Simulation summary

At the HSE06 level, ordered LaNiSn$_{0.5}$Si$_{0.5}$N (space group P2$_1$/m) ((2,2) superlattice) shows a calculated bandgap energy of 0.0 eV.
According to rMS-RPBEl, linzhiite (FeSi$_2$) has a calculated bandgap energy of 0.0 eV. Experimentally, FeSi2 (Cmce) has a band gap of 0.87 eV (direct, optical absorption).
At the N12-SX level, SnSe (space group P2$_1$/m) shows a calculated bandgap energy of 0.6 eV. Experimentally, SnSe (orthorhombic layered (GeS type), Pnma) has a band gap of 0.8 eV (single crystal, 300 K, optical reflectance).
According to LDA, ScYC$_3$N$_6$ (space group P2$_1$/m) ((2,2) superlattice) has a calculated bandgap energy of 1.9 eV.
At the HSE06+D3(BJ) level, TaMoO$_4$ (space group P2/m) shows a calculated bandgap energy of 1.5 eV.
According to HSE06, AuAgSr$_2$Ba$_2$O$_4$F$_2$ (space group Cm) ((2,2) superlattice) has a calculated bandgap energy of 3.8 eV.
At the r2SCAN+rVV10 level, a two-dimensional structure of SrH$_2$S$_2$ (two monolayers stacked with a 180° twist, hydrogen above hydrogen) shows a calculated bandgap energy of 4.2 eV.
According to WC, TiIr2Cu (space group P4/mmm) has a calculated bandgap energy of 0.0 eV.
At the PBEsol level, Cs$_4$Cd$_4$P$_2$BiSb (space group P4mm) ((2,2) superlattice) shows a calculated bandgap energy of 0.0 eV.
According to HSE06, MoSi (space group Pnma) has a calculated bandgap energy of 0.0 eV.
At the B3LYP level, Ga4Se4TeS (space group Pmm2) (2 + 2 superlattice) shows a calculated bandgap energy of 2.9 eV.
At the HSE06 level, HgAg$_3$Mg$_2$ (space group P$\bar{3}$m1) shows a calculated bandgap energy of 0.0 eV.
According to WC, NiPt$_2$Ta (space group I4/mmm) has a calculated bandgap energy of 0.0 eV.
At the r2SCAN level, delafossite CuGaO2 (space group R-3m) shows a calculated bandgap energy of 1.3 eV. When it is measured, the band gap is 2.55 eV (powder, optical absorption).
At the PBEsol level, YLuLa6O2 (space group Pmma) (2 + 2 superlattice) shows a calculated bandgap energy of 0.0 eV.
At the HISS level, CoScBC (space group Pmm2) ((1,1) superlattice) shows a calculated bandgap energy of 0.0 eV.